Calculated properties

With DFT (r2SCAN), we obtain for tetragonal Ge$_3$Si$_2$C (#119) an elastic stiffness c44 of 87.88 GPa, an isotropic Poisson ratio (VRH) of 0.206, an estimated Vickers hardness (empirical correlation) of 11.20 GPa, an aggregate compressional wave velocity V$_P$ of 6.747 km s⁻¹, a speed of sound (shear waves, polycrystal) of 4.107 km s⁻¹ and a Debye temperature derived from elastic moduli of 515.3 K.
With GFN1-xTB (tight binding), we obtain for trigonal Al$_3$PAs$_2$ (#156) (constrained to the Ga$_3$PAs$_2$ lattice) an elastic stiffness c44 of 24.42 GPa, an isotropic Poisson ratio (VRH) of 0.235, an aggregate compressional wave velocity V$_P$ of 5.048 km s⁻¹, a speed of sound (shear waves, polycrystal) of 2.972 km s⁻¹ and a Debye temperature derived from elastic moduli of 342.4 K.
Calculations on rhombohedral HfZr$_2$Nb$_2$O$_{10}$ (#166) with MACE-MPA-0 (machine-learned potential) yield an elastic stiffness c44 of 151.6 GPa.
With MACE-MPA-0 (machine-learned potential), we obtain for trigonal ordered In$_{0.5}$Ga$_{0.5}$Sb$_{0.375}$As$_{0.625}$ (#156) an elastic stiffness c44 of 21.03 GPa, an isotropic Poisson ratio (VRH) of 0.296, an estimated Vickers hardness (empirical correlation) of 3.505 GPa, an aggregate compressional wave velocity V$_P$ of 3.901 km s⁻¹, a speed of sound (shear waves, polycrystal) of 2.100 km s⁻¹ and a Debye temperature derived from elastic moduli of 226.8 K.
Calculations on cubic SrHfSe$_3$ (#221) with LAK yield an elastic stiffness c44 of 25.84 GPa, an isotropic Poisson ratio (VRH) of 0.295, an aggregate compressional wave velocity V$_P$ of 4.336 km s⁻¹, a speed of sound (shear waves, polycrystal) of 2.338 km s⁻¹ and a Debye temperature derived from elastic moduli of 253.8 K.
With DFT (LDA), we obtain for Cu an elastic stiffness c44 of 100.3 GPa, an isotropic Poisson ratio (VRH) of 0.348, an aggregate compressional wave velocity V$_P$ of 5.335 km s⁻¹, a speed of sound (shear waves, polycrystal) of 2.576 km s⁻¹ and a Debye temperature derived from elastic moduli of 389.1 K. In experiments on Cu (Fm-3m), the C44 is 75 GPa (from elastic measurements), the Poisson's ratio is 0.35 (fcc), the longitudinal speed of sound is 4.76 km/s (polycrystal, 295 K), the transverse speed of sound is 2250 m/s (polycrystal, ultrasonic) and the Debye temperature is 345 K (0 K, from elastic constants).
With DFT (r2SCAN), we obtain for Pt (Fm-3m) an elastic stiffness c44 of 53.77 GPa, an isotropic Poisson ratio (VRH) of 0.415, an aggregate compressional wave velocity V$_P$ of 4.001 km s⁻¹, a speed of sound (shear waves, polycrystal) of 1.521 km s⁻¹ and a Debye temperature derived from elastic moduli of 206.9 K. Measurements on it find a C44 of 76.5 GPa (fcc), a Poisson's ratio of 0.39, a longitudinal speed of sound of 3.96 km/s (polycrystal, 293 K), a transverse speed of sound of 1730 m/s (293 K) and a Debye temperature of 225 K (fcc, 298 K).
With SevenNet-l3i5 (machine-learned potential), we obtain for rhombohedral TiCrC$_2$ (#166) an elastic stiffness c44 of 147.2 GPa, an isotropic Poisson ratio (VRH) of 0.287, an aggregate compressional wave velocity V$_P$ of 8.657 km s⁻¹, a speed of sound (shear waves, polycrystal) of 4.729 km s⁻¹ and a Debye temperature derived from elastic moduli of 748.2 K.
Calculations on GdAlO3 (P3m1) with SevenNet-0 (machine-learned potential) yield an elastic stiffness c44 of 38.61 GPa, an isotropic Poisson ratio (VRH) of 0.280, an aggregate compressional wave velocity V$_P$ of 3.617 km s⁻¹, a speed of sound (shear waves, polycrystal) of 1.998 km s⁻¹ and a Debye temperature derived from elastic moduli of 283.6 K. When GdAlO3 (perovskite structure, Pnma) is measured, the longitudinal speed of sound is 6.75 km/s (polycrystal) and the transverse speed of sound is 4.01 km/s (polycrystal).
With MACE-MPA-0 (machine-learned potential), we obtain for tetragonal Ce$_2$MnN$_2$Cl$_2$ (#139) an elastic stiffness c44 of 22.31 GPa, an isotropic Poisson ratio (VRH) of 0.261, an aggregate compressional wave velocity V$_P$ of 4.297 km s⁻¹, a speed of sound (shear waves, polycrystal) of 2.444 km s⁻¹ and a Debye temperature derived from elastic moduli of 312.8 K.
With PET-MAD-S 1.6 (machine-learned potential), we obtain for hexagonal LiCNS (#186) an elastic stiffness c44 of 3.08 GPa, an isotropic Poisson ratio (VRH) of 0.357, an aggregate compressional wave velocity V$_P$ of 4.292 km s⁻¹, a speed of sound (shear waves, polycrystal) of 2.026 km s⁻¹ and a Debye temperature derived from elastic moduli of 248.0 K.
Calculations on cubic MoOs$_2$Al (#225) with DFT (LDA) yield an elastic stiffness c44 of 146.9 GPa, an isotropic Poisson ratio (VRH) of 0.324, an aggregate compressional wave velocity V$_P$ of 5.632 km s⁻¹, a speed of sound (shear waves, polycrystal) of 2.875 km s⁻¹ and a Debye temperature derived from elastic moduli of 398.8 K.
With Tersoff (force field), we obtain for rhombohedral ordered Ge$_{0.3}$Si$_{0.7}$ (#160) an elastic stiffness c44 of 48.70 GPa, an isotropic Poisson ratio (VRH) of 0.251, an estimated Vickers hardness (empirical correlation) of 8.198 GPa, an aggregate compressional wave velocity V$_P$ of 7.015 km s⁻¹, a speed of sound (shear waves, polycrystal) of 4.047 km s⁻¹ and a Debye temperature derived from elastic moduli of 486.7 K.
With DFT (PBEsol), we obtain for rocksalt NbC an elastic stiffness c44 of 172.5 GPa, an isotropic Poisson ratio (VRH) of 0.227, an aggregate compressional wave velocity V$_P$ of 8.758 km s⁻¹, a speed of sound (shear waves, polycrystal) of 5.204 km s⁻¹ and a Debye temperature derived from elastic moduli of 771.2 K. In experiments on it, the C44 is 150 GPa (rock salt, single crystal), the Poisson's ratio is 0.21 (fcc) and the Debye temperature is 742 K (from elastic constants, per gram-atom of alloy).
Calculations on tetragonal ordered Rb$_{0.5}$Cs$_{0.5}$MgF$_3$ (#123) with PET-MAD-S 1.6 (machine-learned potential) yield an elastic stiffness c44 of 52.13 GPa, an isotropic Poisson ratio (VRH) of 0.248, an aggregate compressional wave velocity V$_P$ of 5.451 km s⁻¹, a speed of sound (shear waves, polycrystal) of 3.154 km s⁻¹ and a Debye temperature derived from elastic moduli of 431.7 K.
With PET-OMat-S (machine-learned potential), we obtain for trigonal ordered ZrMo$_{0.5}$W$_{0.5}$Fe$_4$ (#156) an elastic stiffness c44 of 52.62 GPa.
With MACE-MPA-0 (machine-learned potential), we obtain for ZnGeCl6 (R-3) an elastic stiffness c44 of 10.30 GPa, an isotropic Poisson ratio (VRH) of 0.280, an aggregate compressional wave velocity V$_P$ of 3.275 km s⁻¹, a speed of sound (shear waves, polycrystal) of 1.810 km s⁻¹ and a Debye temperature derived from elastic moduli of 209.8 K.
Calculations on tetragonal IrPtCoAl$_3$ (#99) with MACE-MPA-0 (machine-learned potential) (remark: doubtful: it relaxed to a cell whose proportions differ from the given one's by over 8%) yield an elastic stiffness c44 of 102.8 GPa.
Calculations on CdCl2-type NiCl$_2$ (#166) with DFT (LDA) yield an elastic stiffness c44 of 7.27 GPa, a maximum local spin moment of 1.366 μB and an isotropic Poisson ratio (VRH) of 0.300. When it is measured, the ordered moment is 2.11 μB (CdCl2 type, for Ni).
With PBE+D3(BJ), we obtain for InSbSe2Te (R3m) an elastic stiffness c44 of 14.31 GPa and an isotropic Poisson ratio (VRH) of 0.298.
With MACE-MPA-0 (machine-learned potential), we obtain for Ti2MoN3 (P-3m1) an elastic stiffness c44 of 157.4 GPa, an isotropic Poisson ratio (VRH) of 0.321, an aggregate compressional wave velocity V$_P$ of 7.703 km s⁻¹, a speed of sound (shear waves, polycrystal) of 3.957 km s⁻¹ and a Debye temperature derived from elastic moduli of 616.7 K.
With PET-MAD-S 1.6 (machine-learned potential), we obtain for Hf4Zr3C3N4 (I4mm) an elastic stiffness c44 of 125.1 GPa.
With MACE-MPA-0 (machine-learned potential), we obtain for rhombohedral CsNiP$_3$O$_9$ (#146) an elastic stiffness c44 of 34.92 GPa, an isotropic Poisson ratio (VRH) of 0.225, an aggregate compressional wave velocity V$_P$ of 5.269 km s⁻¹, a speed of sound (shear waves, polycrystal) of 3.139 km s⁻¹ and a Debye temperature derived from elastic moduli of 405.8 K.
Calculations on tetragonal Pt$_2$AgZn (#123) with PET-OMat-S (machine-learned potential) yield an elastic stiffness c44 of 63.79 GPa, an isotropic Poisson ratio (VRH) of 0.365, an aggregate compressional wave velocity V$_P$ of 3.852 km s⁻¹, a speed of sound (shear waves, polycrystal) of 1.774 km s⁻¹ and a Debye temperature derived from elastic moduli of 238.2 K.